Computed values

compound  symmetry  system  theory  remark  bulk elastic modulus [GPa]  experiment
SrCo2O3  Cmmm  -  CHGNet 0.3.0 (machine-learned potential)  doubtful: it relaxed to a cell whose proportions differ from the given one's by over 8%  57  -
rock-salt TiN  Fm-3m  -  RPBE  -  265  bulk modulus 270 GPa (polycrystal, 298 K)
Sr2SnRuO6  P4/mmm, no. 123  -  SevenNet-l3i5 (machine-learned potential)  -  153  -
FeCoPd2  I-4m2, no. 119  -  MACE-MPA-0 (machine-learned potential)  -  175  -
LaYS3  P3m1  -  DFT-PBEsol  -  66  -
ordered AlP0.5As0.5  Cm, no. 8  -  PET-OMAD-S (machine-learned potential)  -  76  -
WVC  Pna21  -  PET-OMat-S (machine-learned potential)  -  279  -
half-Heusler ScNiSb  F-43m  -  DFT-PBE  -  104  -
hcp Cd  P63/mmc, no. 194  -  SevenNet-0 (machine-learned potential)  -  40  bulk modulus 46.7 GPa (300 K)
AuNiSn2  P3m1  -  PET-OMat-S (machine-learned potential)  -  89  -
zuktamrurite (FeP2)  -  -  DFT-PBE  -  181  -
CoNiGe4  R-3m, no. 166  -  PET-OMat-S (machine-learned potential)  -  123  -
NbS2  P-3m1, no. 164  constrained to the PtS2 lattice  PBE+D3(BJ)  -  95  unstrained NbS2 (phase not stated): bulk modulus 57 GPa
CaCu2ZrSn2  R3m, no. 160  -  SevenNet-l3i5 (machine-learned potential)  -  67  -
ordered PtGe0.25Si0.75  Pm, no. 6  -  PET-OMAD-S (machine-learned potential)  -  180  -
TiTaGe2Si2  F222, no. 22  -  PET-OMat-S (machine-learned potential)  -  143  -
L12 NbRu3  Pm-3m, no. 221  P = 7.5 GPa  PET-OMAD-S (machine-learned potential)  -  307  -
Ga5ScN6  R3, no. 146  -  GFN1-xTB (tight binding)  -  102  -
cinnabar-type HgSe  P3221, no. 154  -  PBE+D3(BJ)  -  28  HgSe (F-43m): bulk modulus 50 GPa
ZnSnPAs  P3m1, no. 156  -  MACE-MPA-0 (machine-learned potential)  -  51  -
Ag  -  -  DFT-PBE  -  91  bulk modulus 100 GPa (approximate value)
Fe2Mn  I4/mmm  -  MACE-MPA-0 (machine-learned potential)  -  97  -
MgZnAsI  P3m1  -  DFT (LDA)  -  32  -
Ba2AlNbO6  P4/mmm  -  MACE-MPA-0 (machine-learned potential)  -  144  -
Mn2PtNi5  P4/mmm, no. 123  -  PET-OMat-S (machine-learned potential)  -  167  -
Y2Lu5GaN8  P4/mmm, no. 123  -  PET-OMat-S (machine-learned potential)  -  163  -
In6AlSb5As2  R3m, no. 160  -  PET-OMat-S (machine-learned potential)  -  41  -
trigonal Te  -  -  PBE+D3(BJ)  -  37  bulk modulus 23.02 GPa (hexagonal)
ordered Hf0.5Zr0.5O2  I41/a, no. 88  -  DFT-PBEsol  -  195  -
CsKSn2Br6  P4/mmm, no. 123  -  SevenNet-l3i5 (machine-learned potential)  -  19  -
Cd2GeSiO6  R3, no. 146  -  MACE-MPA-0 (machine-learned potential)  -  152  -
VBO3  R-3c  on the lattice of AlBO3  DFT-PBE  -  296  -